First-principles data

the Pd-Cu compound PdCu3 in R-3m, #166 (under -1% of biaxial strain in the (111) plane) was studied in rVV10, where its density of states within about 0.4 eV of the Fermi level equals 0.355 states/eV per atom.
A 2D sheet of ordered BiSbSe1.5Te1.5 in Cm, #8 (2 layers) was studied in HSE06@PBE (remark: doubtful), where its electron affinity equals 5.01 eV.
ScInN2 in Pmm2 was studied in SevenNet-l3i5 (machine-learned potential), where its volume equals 12.3 Å³ per atom.
Within DFT-PBE, the (110) surface of Ti-Co-Ni-Al compound TiCoNiAl in P4mm, #99 (6.3 Å film) is found to have a work function of 4.36 eV.
NbMo2CN2 (11-20) in P3m1, #156 (4.4 Å film) was studied in DFT-PBE, where its mean distance to the nearest neighbour equals 2.072 Å, its distance between the film's outermost nuclei equals 2.829 Å and its shortest distance between two atoms equals 2.026 Å.
Within WC, a neutral germanium interstitial in hexagonal-diamond Ge (48-atom cell, from the pure elements) (remark: doubtful: it includes the strain energy of another functional's geometry) is found to have a defect formation energy of 2.80 eV.
The (11-20) surface of MgCdS2 in P3m1 (6.1 Å film) was studied in GLLB-SC, where its computed band gap equals 4.72 eV.
Within hybrid DFT (HSE06), ordered Cd0.5Hg0.5S0.5Te0.5 (11-20) in R3m, #160 (6.5 Å film) is found to have an ionization potential of 5.84 eV.
alpha-quartz SiO2 (0001) (12.7 Å film) was studied in HSE06@PBE, where its ionization potential equals 9.75 eV. Experiment gives SiO2 (amorphous) an ionisation energy of 9.4 eV.
ZrSiC2 (11-20) in P6_3mc, #186 (5.0 Å film) was studied in DFT-PBEsol, where its surface energy equals 1.76 J/m².
Tl substituting for Cd in Y2CdS4 in I41/amd (1 in 4) was studied in DFT (r2SCAN), where its lattice constant a equals 8.006 Å, its lattice constant c equals 11.28 Å, its mean distance from the doped site to its 4 nearest neighbours equals 2.701 Å and its change in volume per atom equals 1.627 %.
Within DFT-PBE, TiW2TaSi4 in Pmm2 is found to have a lattice constant a of 3.019 Å, a lattice constant b of 7.754 Å and a lattice constant c of 5.211 Å.
Within DFT-PBEsol, Si2CGe (010) in Cm, #8 (6.8 Å film) is found to have an ionization potential of 5.03 eV.
Within DFT-PBE, the (11-20) surface of PbCdTe2 (lead cadmium telluride) in R-3m, #166 (4.4 Å film) is found to have an electron affinity of 3.80 eV.
Fe substituting for Ga (site 1 of 2) in InGa2N3 in P63mc (1 in 12) was studied in DFT-PBE, where its computed widest gap near the Fermi level equals 0.361 eV and its computed gap between filled and empty levels equals 0.361 eV.
Within rev-vdW-DF2, a 2D sheet of ordered W0.5Mo0.5Se1.5Te0.5 in Pmn2_1, #31 (1 layer) (remark: doubtful) is found to have an ionization potential of 5.49 eV.
Cl substituting for O in calcite LuBO3 in R-3c (16.7% Cl) was studied in DFT-PBEsol, where its lattice constant c equals 16.86 Å, its mean distance from the doped site to its nearest neighbour equals 2.256 Å and its change in volume per atom equals 10.49 %.
Within DFT-PBE, PbGeO4 (010) in Cmmm, #65 (6.9 Å film) is found to have a surface energy of 0.53 J/m².
Within HSE06@PBE, the (010) surface of GaAlS3 (gallium aluminum sulfide) in C2/m, #12 (3.6 Å film) is found to have a computed smallest direct gap of 2.551 eV.
Neutral cobalt on the iridium site in IrCoNiSi6 (iridium cobalt nickel silicide) in Imm2, #44 (36-atom cell) was studied in DFT-PBEsol, where its mean outward shift of the defect site's first shell of neighbours equals -0.111 Å and its largest shift of a host atom equals 0.128 Å.
Within DFT-PBE, the Fe-Co-Pt-Ni compound Fe2Co2PtNi in P4/mmm, #123 is found to have an elastic constant C12 of 187.7 GPa, an elastic constant C13 of 170.0 GPa, an elastic constant C33 of 236.1 GPa and an elastic constant C44 of 116.6 GPa.
Within r2SCAN+SOC, the Na-Au compound Na2Au in I4/mcm, #140 (remark: doubtful: it includes the strain energy of another functional's geometry) is found to have an energy of formation of -0.27 eV per atom.
orthorhombic PdGe was studied in AM05, where its density of states within about 0.2 eV of the Fermi level equals 0.238 states/eV per atom.
KCaCO3F (11-20) in P-6m2, #187 (7.6 Å film) was studied in PBE+D3(BJ), where its surface energy equals 0.70 J/m².
zinc-blende BAs (110) (11.9 Å film) was studied in RPBE, where its computed band gap equals 0.27 eV. As measured, BAs (cubic, F-43m) has a band gap of 2.1 eV (single crystal, (110) face, approximate, interior of cleaved surface, p-type, possible tip-induced band bending, scanning tunnelling spectroscopy).
Hf2Al3NbC6 (hafnium aluminum niobium carbide) in C2, #5 was studied in DFT-PBE, where its computed band gap equals 0.00 eV.
cubic CdTe (110) in F-43m, #216 (9.1 Å film) was studied in HSE06@PBE, where its ionization potential equals 5.64 eV. In experiments on the (110) surface of CdTe (F-43m), the ionisation energy is 5.8 eV ((110) face).
A 2D sheet of ordered Hf0.5Zr0.5Se0.5S0.5Te was studied in DFT-PBEsol, where its work function equals 5.03 eV.
Tellurium-site antimony in ZnTe (zinc telluride) in F-43m, #216 (1 in 16) was studied in DFT-PBEsol, where its substitution energy equals 1.39 eV.
Within DFT-PBE, ordered In0.5Ga0.25Al0.25N (11-20) in P3m1, #156 (5.1 Å film) is found to have a computed band gap of 0.58 eV.
Within HSE06@PBE, a neutral sulfur vacancy (next to 3 Cd and 1 Mg) in ordered Cd0.25Mg0.75S0.75Te0.25 in P3m1, #156 (32-atom cell) is found to have a computed widest gap near the Fermi level of 1.519 eV and a computed gap between filled and empty levels of 1.519 eV.
Within rev-vdW-DF2, germanium-site gallium (next to 1 S and 2 Se) in ordered Sn0.25Ge0.75S0.25Se0.75 in Pm, #6 (1 in 12) (remark: doubtful: it includes the strain energy of another functional's geometry) is found to have a substitution energy of 0.32 eV.